crystal  symmetry  experiment  method  volume [Å³/atom]
monoclinic Ca3NiSn3  No. 12  -  DFT-r2SCAN  26
rhombohedral Sr2CuAu6Si  No. 166  -  DFT-r2SCAN  22
Rb3Ce2CrS6  C2/m  -  r²SCAN+rVV10  27
trigonal K3Sc(PO4)2  No. 147  volume = 13.99 Å³/atom (293 K, diffraction)  DFT-r2SCAN  14
tetragonal Ru4CuAl5  No. 123  -  DFT-r2SCAN  13
K2SnSeS  P21/m  -  r²SCAN+rVV10  33
monoclinic Co2NpCl8  No. 15  -  r²SCAN+U+rVV10  23
triclinic C16H10Fe4O12S4  No. 2  volume = 14.74 Å³/atom (293 K, diffraction)  r²SCAN+rVV10  13
orthorhombic ordered NbW0.75Mo0.25  No. 47  -  DFT-r2SCAN  17
orthorhombic Fr4AuCl3  No. 65  -  r²SCAN+rVV10  45
orthorhombic KPbCl3  No. 63  -  r²SCAN+rVV10  30
Ba2AgGa4Ge3  P-4m2  -  DFT-r2SCAN  23